Task: estimate the hybrid DFT (HSE06) result for Al<sub>2</sub>Ir<sub>2</sub>La [I4/mmm].
Answer: atomic volume 19 Å³/atom

Task: estimate the rev-vdW-DF2 result for B2 LuZn [Pm-3m] (-2.4% biaxial strain in the (001) plane).
Answer: atomic volume 20 Å³/atom
Experiment gives unstrained LuZn (Pm-3m) a volume of 21.27 Å³/atom (diffraction).

Task: estimate the DFT-PBEsol result for Al<sub>4</sub>InN<sub>2</sub>P<sub>3</sub> [R3m].
Answer: atomic volume 17 Å³/atom

Task: estimate the DFT-PBEsol result for MnZr<sub>5</sub>Sb<sub>3</sub> [P6<sub>3</sub>/mcm] (spin-unpolarized).
Answer: atomic volume 20 Å³/atom

Task: estimate the DFT (r2SCAN) result for Ni<sub>5</sub>Lu [P6/mmm].
Answer: atomic volume 13 Å³/atom
Experimentally, Ni5Lu (P6/mmm) has a volume of 13.39 Å³/atom (diffraction).

Task: estimate the DFT (LDA) result for ordered Zr<sub>0.5</sub>Ti<sub>0.5</sub>NiSi [R3m].
Answer: atomic volume 15 Å³/atom

Task: estimate the rMS-RPBEl result for RhGe<sub>2</sub> [Fm-3m].
Answer: atomic volume 17 Å³/atom

Q: What does DFT (r2SCAN) give for ErAuZn4 [F-43m]?
A: The atomic volume is 17 Å³/atom.

Q: What does GFN1-xTB (tight binding) give for Bi<sub>3</sub>SbSe<sub>2</sub>Te<sub>4</sub> [Pm] (-2% isotropic strain within the (010) plane)?
A: The atomic volume is 28 Å³/atom.

Task: estimate the BEEF-vdW result for Ni [Im-3m].
Answer: atomic volume 11 Å³/atom
In the lab, Ni (Fm-3m) shows a volume of 10.94 Å³/atom (293 K, diffraction).

Q: What does r2SCAN+D3(BJ) give for Si<sub>2</sub>H<sub>2</sub>Cl<sub>4</sub> [P2<sub>1</sub>/c] (at 1 GPa)?
A: The atomic volume is 21 Å³/atom.

Task: estimate the PET-OMat-S (machine-learned potential) result for AgAu<sub>8</sub> [I4/mmm] (under uniaxial strain of +1% in the [110] direction).
Answer: atomic volume 18 Å³/atom

Q: What does DFT-PBEsol give for MnTiO<sub>4</sub> [P2<sub>1</sub>/c] (+2% isotropic strain within the (001) plane)?
A: The atomic volume is 10 Å³/atom.

Task: estimate the DFT (r2SCAN) result for Y<sub>3</sub>Cd<sub>2</sub> [P4/mmm] (at 6 GPa).
Answer: atomic volume 25 Å³/atom

Task: estimate the SevenNet-l3i5 (machine-learned potential) result for ZrAl<sub>2</sub>BaO<sub>6</sub> [R32] (at 6 GPa).
Answer: atomic volume 11 Å³/atom

Q: What does PET-OMat-S (machine-learned potential) give for Cu<sub>2</sub>NiIr [C2/m] (-1% isotropic strain within the (100) plane)?
A: The atomic volume is 12 Å³/atom.

Task: estimate the DFT-PBEsol result for MoNiCu<sub>2</sub>O<sub>6</sub> [R3].
Answer: atomic volume 10 Å³/atom

Q: What does BLYP give for ZrCdN<sub>2</sub> [P3m1]?
A: The atomic volume is 15 Å³/atom.

Q: What does hybrid DFT (HSE06) give for SrCaNi4F12 [C2/m] (+1% biaxial strain in the (001) plane)?
A: The atomic volume is 14 Å³/atom.

Q: What does rev-vdW-DF2 give for Hf<sub>2</sub>SnS<sub>5</sub>Te [P3m1]?
A: The atomic volume is 23 Å³/atom.

Task: estimate the PET-OMat-S+D3(BJ) (machine-learned potential) result for VAu<sub>3</sub>SSe<sub>3</sub> [R3m].
Answer: atomic volume 26 Å³/atom

Task: estimate the DFT-PBEsol result for Ag<sub>2</sub>SrTe<sub>2</sub> [C2/c].
Answer: atomic volume 30 Å³/atom

Task: estimate the hybrid DFT (HSE06) result for PdLa<sub>4</sub>O<sub>7</sub> [C2/m].
Answer: atomic volume 15 Å³/atom
Experimentally, it has a volume of 15.51 Å³/atom (diffraction).

Task: estimate the DFT-PBEsol result for Mo<sub>7</sub>Ta [P4/mmm] (under uniaxial strain of -1.6% in the [110] direction).
Answer: atomic volume 15 Å³/atom